| formula | symmetry | system | method | remark | result | experimental value |
|---|---|---|---|---|---|---|
| trigonal W₄Se₇Te | P3m1 | -2.4% biaxial strain in the (0001) plane | PBE+D3(BJ) | - | ΔE vs. the undeformed cell 17.35 meV per atom; average of the two in-plane principal stresses (tension taken as positive) -5.938 GPa | - |
| CoNiIn2 | P4/mmm | - | DFT-PBEsol | - | lowest optical phonon frequency at Γ (imaginary shown as negative) 114.0 1/cm | - |
| CaBe2Ge2 | P4/nmm | - | DFT-PBE | - | average volume per atom 16.0 Å3/atom | volume 16.03 Å³/atom (diffraction) |
| orthorhombic RuCuAl₂ | Cmmm | - | SevenNet-l3i5 (machine-learned potential) | - | formation energy per atom -0.29 eV/atom | - |
| rhombohedral Zr₅Al₂C₃ | R3̄m | +3% uniaxial strain along [11-20], other dimensions held | optB88-vdW | - | calculated bandgap 0.00 eV | - |
| trigonal NiCuAl₃ | P3m1 | - | PET-OMat-S (machine-learned potential) | - | lowest optical phonon frequency at Γ (imaginary shown as negative) 159.7 1/cm | - |
| monoclinic Ti₂IrNiSi₄ | Pm | - | PET-OMat-S (machine-learned potential) | - | formation energy per atom -0.46 eV/atom | - |
| orthorhombic GeSi₃ | Pmc2₁ | +2.25% shear strain between [001] and [100] | PET-MAD-S 1.6 (machine-learned potential) | without LO-TO splitting | ω_max(Γ) 489 1/cm | Si0.75Ge0.25 (diamond-type random alloy, Fd-3m): highest zone-centre phonon 502 cm⁻¹ (film, 300 K, Raman scattering) |